According to r2SCAN+D3(BJ), tungsten triselenide (P4/ncc, no. 130) has a volume of 29 Å³/atom.
At the DFT (PBEsol) level, Sr2ZrTiO6 (Pmm2, no. 25) (under 4 GPa pressure) shows a volume of 13 Å³/atom.
According to PET-OMat-S (machine-learned potential), Zn2SnGeO6 (R3) (+1.2% biaxial strain in the (0001) plane) has a volume of 11 Å³/atom.
Measurements on YTaO4 (P2/c) find a volume of 12.25 Å³/atom (diffraction). According to SevenNet-l3i5+D3(BJ) (machine-learned potential), M-YTaO4 (C2/c) has a volume of 12 Å³/atom.